DFT results

compound  symmetry  case  measured  functional  result
orthorhombic RhAsTe  Pmn21, #31  -  -  HSE  electronic DOS in a window of about ±0.2 eV centered on the Fermi energy 0.039 states/eV per atom
trigonal Cu2Co  P-3m1, #164  -  -  HISS  mean atomic volume 12.4 Å3/atom
ZrSiC2  P3m1  at 2.5 GPa  -  GGA-PBEsol  mean atomic volume 13.0 Å3/atom
Co2MnSn  Fm-3m  -  volume 13.57 Å³/atom (diffraction)  rMS-RPBEl  mean atomic volume 13.2 Å3/atom